Compound; Space group; System; Theory; Remark; Volume [Å^3/atom]; experimental value
TiSiO4; Cmmm; at 10 GPa; vdW-DF3-opt1; -; 9; -
WPt3Cu2; No. 123; -; MS-PBEl; -; 14; -
Cd2Hg2S3Te; No. 6; -; PBEsol+D3(BJ); -; 26; -
Fr2ScInI6; No. 225; -; HSE06; -; 48; -
K2AlH5; P4/mmm; -; r2SCANh; -; 15; -
PbSn2ZnS4; No. 8; -1.5% equibiaxial strain in (100); HSEsol; -; 24; -
SnGeSi6; No. 6; -; r²SCAN; -; 22; -
HgZnSn2As4; No. 82; -; HSEsol; -; 26; -
NbRhAu; No. 107; -; OFR2; -; 16; -
CdHgZn2Se4; No. 156; at a pressure of 4 GPa; Stillinger-Weber (force field); -; 24; -
In3Ga3Sb2As3P; No. 8; -; HSE06; -; 27; -
LaPtAs; I41md; +1.5% biaxial strain in the (110) plane; OFR2; -; 23; -
HfGeS4; No. 88; -; PBEsol; -; 19; -
Na4Br3Cl; No. 38; -; PBEsol; -; 35; -
LaLu3N2Se2F2; Cm; -0.5% biaxial strain in the (010) plane; PET-MAD-S 1.6 (machine-learned potential); -; 19; -
LuScZnIn; No. 139; +3% equibiaxial strain in (110); HSE06; -; 22; -
Ba2BiNbO6; No. 12; uniaxial [001] strain of +0.8%; PBEsol; -; 16; -
BaSc2As2; No. 139; -; OFR2; -; 26; -
Ti3HfCu2; P4/mmm; -; HSE06; -; 16; -
Cs2Cd2SnTe4; No. 12; uniaxial [100] strain of -2%; LDA; -; 34; -
NiAl; No. 198; -; r²SCAN; -; 12; NiAl (Pm-3m): volume 11.96 Å³/atom (diffraction)
HfZr3Pd2; No. 99; -; PET-OMat-S (machine-learned potential); -; 20; -
VIr2Rh; No. 123; -; LDA; -; 13; -
TiV2Rh9; No. 164; -; MACE-MPA-0 (machine-learned potential); -; 14; -
Y8Si5C; No. 82; -1.2% equibiaxial strain in (001); HSEsol; -; 22; -
NiPtF6; No. 148; -; SevenNet-0 (machine-learned potential); -; 13; volume 12.00 Å³/atom (diffraction)
ScHf3O2S2; No. 156; -; PBEsol; -; 14; -
Nb2Cu; P4/nmm; -; HSE06; -; 16; -
YCuMnGe2; No. 119; -; PET-OMat-S (machine-learned potential); -; 17; -
Mg2STe; No. 156; uniaxial [0001] strain of -1%; HSE06; -; 28; -
SiF4; I-43m; -; rVV10; doubtful: two programs disagree under rVV10; 15; volume 15.83 Å³/atom (diffraction)
BaAu; No. 166; -; BEEF-vdW; -; 43; BaAu (Pnma): volume 32.83 Å³/atom (diffraction)